Simulation summary

- tetragonal Ba2PdZn3As4 in P-4m2: r2SCAN+rVV10 E_form -0.79 eV per atom
- BaCa2Br6 in P-31m: r2SCAN+rVV10 crystallographic density D_x 3.57 g/cm^3, E_hull (compound itself excluded from the hull) 38 meV per atom, E_coh per atom 4.06 eV per atom
- orthorhombic LaYS3 in Cmc2_1: r2SCAN+rVV10 volume 24.0 Å³/atom
- orthorhombic CaAu2Zn in Cmcm: r²SCAN volume 19.7 Å³/atom
- orthorhombic Ca3InAs3 in Pnma: HSE06 calculated band gap 1.37 eV
- trigonal Li3MoBr6 in P31m: r2SCAN+D4 magnetic moment 0.00 Bohr magnetons per atom
- tetragonal Zn2AlF7 in I4/mmm: r²SCAN crystallographic density D_x 2.30 g/cm^3, E_coh per atom 4.24 eV per atom
- tetragonal Bi2O2Se in I4/mmm: HSE06 calculated E_g (direct) 2.21 eV
- tetragonal Cu2S in P4_32_12: r2SCAN+rVV10 volume 14.3 Å³/atom [observed: volume = 15.02 Å³/atom (diffraction)]
- monoclinic Na2TiO3 in C2/c: r²SCAN volume 13.2 Å³/atom
- monoclinic Ag2MnTe2 in Cc: r2SCANh calculated band gap 1.79 eV
- NiMo2O6 in Pnnm: r2SCAN+U magnetic moment 0.00 Bohr magnetons per atom
- orthorhombic Rb2LiAlSb2 in Ibam: PBE magnetic moment 0.00 Bohr magnetons per atom
- rhombohedral Rb3Cu3Sb2 in R-3m: HSE06 E_form -0.31 eV per atom
- tetragonal NbGaAl2 in I4/mmm: r²SCAN E_form -0.46 eV per atom
- NaNiCoF6 in Cm: r2SCAN+U maximum local magnetic moment 3.13 Bohr magnetons, magnetisation μ_0M 0.21 T, FM stabilisation energy against the most favourable competing order -103 meV per magnetic atom
- NbPtIn in P4/nmm: r²SCAN magnetic moment 0.00 Bohr magnetons per atom
- Gd2CoGa8 in P4/mmm: r²SCAN maximum local magnetic moment 7.10 Bohr magnetons, magnetisation μ_0M 0.00 T, absolute DOS spin polarization at E_F 0.0 %, FM stabilisation energy against the most favourable competing order -24 meV per magnetic atom
- Ca2MnGeO6 in P21/c: r2SCAN+U crystallographic density D_x 4.87 g/cm^3, E_hull (compound itself excluded from the hull) 50 meV per atom
- trigonal SrFe2O6 in P-31m: PBE magnetic moment 0.00 Bohr magnetons per atom
- tetragonal MgPd3HgIn in P4mm: r²SCAN crystallographic density D_x 10.77 g/cm^3, E_hull (compound itself excluded from the hull) 41 meV per atom, E_coh per atom 3.33 eV per atom, electronic DOS g(E_F) 0.37 per eV per atom
- triclinic Lu2In2Hf3O12 in P-1: r²SCAN rigidity modulus 76 GPa, elastic modulus 199 GPa
- CuF3 in Im-3: r²SCAN volume 11.7 Å³/atom
- rhombohedral CaSc2HfO6 in R3: r²SCAN volume 12.4 Å³/atom